Simulation summary

Q: What does HSE06 hybrid DFT give for the (11-20) facet of AuCoO<sub>2</sub> in R-3m (10.0 Å thick)?
A: The calculated band gap E<sub>g</sub> is 0.66 eV.

Task: estimate the HSE06 hybrid DFT result for Ca<sub>8</sub>ZnCd<sub>3</sub>Si<sub>4</sub> in Pm-3m.
Answer: calculated band gap E<sub>g</sub> 0.00 eV

Task: estimate the r2SCAN+rVV10 result for the (0 1 0) facet of Cd<sub>3</sub>ZnSe<sub>3</sub>Te in Cm (10.7 Å thick).
Answer: calculated smallest direct gap 1.793 eV

Task: estimate the SOGGA result for HfZrSiGeO<sub>8</sub> in I-4m2.
Answer: low-frequency dielectric constant 13.4

Q: What does vdW-DF-C09 give for the (0 1 0) facet of NiAuZn<sub>3</sub> in P2<sub>1</sub>/m (7.3 Å thick)?
A: The density of states within about 0.2 eV of the Fermi energy is 0.399 states/eV per atom.

Task: estimate the r2SCAN meta-GGA result for Si substituting for S in Cu3AsS4 in P-43m (1 in 16) (remark: doubtful: the average over energy may be far from the value at the Fermi level itself, and can even change the other way).
Answer: density of states within about 0.4 eV of the Fermi energy 0.364 states/eV per atom

Task: estimate the HSE06 hybrid DFT result for a Dy dopant on a Lu site in scheelite LuVO<sub>4</sub> (with 25% dysprosium) (remark: doubtful).
Answer: calculated largest E<sub>g</sub> near the Fermi energy 4.174 eV and calculated energy separation between the highest filled and lowest empty states 4.174 eV
In the lab, undoped LuVO4 (I41/amd) shows a band gap of 3.87 eV (luminescence excitation spectra).

Q: What does HSE06 hybrid DFT give for a neutral Zn-site vacancy in BaMgPt<sub>2</sub>Zn in I-4m2 (pure-element reservoirs, 25-atom supercell) (remark: doubtful: it includes the strain energy of another functional's geometry)?
A: The defect formation enthalpy ΔH<sub>f</sub> is 1.56 eV.